[rVV10] Ti3Te2 (space group I4/mmm): V/N = 23 Å³/atom
[DFT (PBEsol)] BaCa3Ge4Zn4 (space group C2/m), -1.6% strain applied along the [001] axis (remark: without LO-TO splitting): maximum zone-center phonon frequency (no LO-TO splitting) = 245 cm^-1
[DFT (r2SCAN)] t-hafnium oxide (remark: without LO-TO splitting): maximum zone-center phonon frequency (no LO-TO splitting) = 688 cm^-1; vs measured: HfO2 (P21/c): highest zone-centre phonon 773 cm⁻¹ (Raman scattering)
[DFT (r2SCAN)] AlIn2NP2 (space group P3m1): V/N = 20 Å³/atom
[hybrid DFT (HSE06)] NiAs-type niobium monosulfide, biaxially strained by -1.5% in the (10-10) plane: lowest zone-center optical phonon frequency (negative if imaginary) = 155.7 cm^-1
[HISS] CdHg4Se2Te3 (space group I-4m2): calculated band gap = 0.4 eV
[OFR2] HfSiC2 (space group P3m1), +1% uniaxial strain along [0001]: elastic strain energy = 0.664 meV atom⁻¹, uniaxial stress σ (positive in tension) = 1.759 GPa
[PET-OMat-S (machine-learned potential)] GeO8Si2Sn (space group Immm): lowest zone-center optical phonon frequency (negative if imaginary) = 120.6 cm^-1, mean κ_lat (T = 300 K) = 17.05 W/mK, mean phonon thermal conductivity κph at 300 K, excluding phonon-isotope scattering = 17.60 W/mK
[CHGNet 0.3.0 (machine-learned potential)] stannite copper cadmium tin selenide (remark: without LO-TO splitting): maximum zone-center phonon frequency (no LO-TO splitting) = 152 cm^-1
[vdW-DF3-opt2] methane (space group I-43m), at p = 1.5 GPa (remark: doubtful: the pseudopotential, basis or grid may have caused an error): lowest zone-center optical phonon frequency (negative if imaginary) = 231.7 cm^-1
[hybrid DFT (HSE06)] chromium monogermanide (space group P213): N(E) within ~0.2 eV of EF = 0.557 states/eV per atom, spin polarisation of the electronic states near the Fermi level = -31.97 %, largest atomic spin magnetic moment = 3.564 μB
[HISS] PRu2SiY (space group I4mm) (remark: without LO-TO splitting): maximum zone-center phonon frequency (no LO-TO splitting) = 439 cm^-1
[optB88-vdW] ClLuMoO4 (space group P-1): calculated Eg (direct) = 2.908 eV
[r2SCAN+SOC] La2LiS8Y3 (space group P1): hole effective mass (harmonic mean over directions) = 0.658 m₀
[PET-OMat-S (machine-learned potential)] CuAsTe (space group P-3m1): incompressibility = 56 GPa
[Hartree-Fock] FeLiO6Ti2 (space group R3) (remark: not the ground state; without LO-TO splitting): maximum zone-center phonon frequency (no LO-TO splitting) = 815 cm^-1
[PBEsol+D3(BJ)] AsSI (space group P21/m): conduction-band effective mass = 0.21 m₀
[RPA@r2SCAN] Cr4IrRh3 (space group I4/mmm) (remark: doubtful: the cell and its end members may not have kept one structure): energy relative to the composition-weighted average of CrRh and CrIr in their P4/mmm forms = -3.687 meV atom⁻¹
[r2SCAN+D4] BaMgO8S2 (space group R-3): static dielectric constant = 7
[DFT (r2SCAN)] In3GaSb4 (space group I-42m): enthalpy of formation = -0.2 eV per atom
[TM] VRuGa (space group I4mm) (remark: doubtful: the cell isn't fully relaxed): N(E) within ~0.2 eV of EF = 0.513 states/eV per atom, avg. Fermi velocity vF = 3.235 10⁵ m/s
[hybrid DFT (HSE06)] MoN2Zn (space group P63mc), biaxially strained by +3% in the (10-10) plane: elastic strain energy = 33.64 meV atom⁻¹, average in-plane stress (σxx + σyy)/2 (tensile > 0) = 16.32 GPa
[HSEsol] C4Mo2SiTi (space group P3m1): V/N = 12 Å³/atom
[DFT (PBEsol)] Cu2O2S2ScY (space group P4mm): hole effective mass (harmonic mean over directions) = 0.737 m₀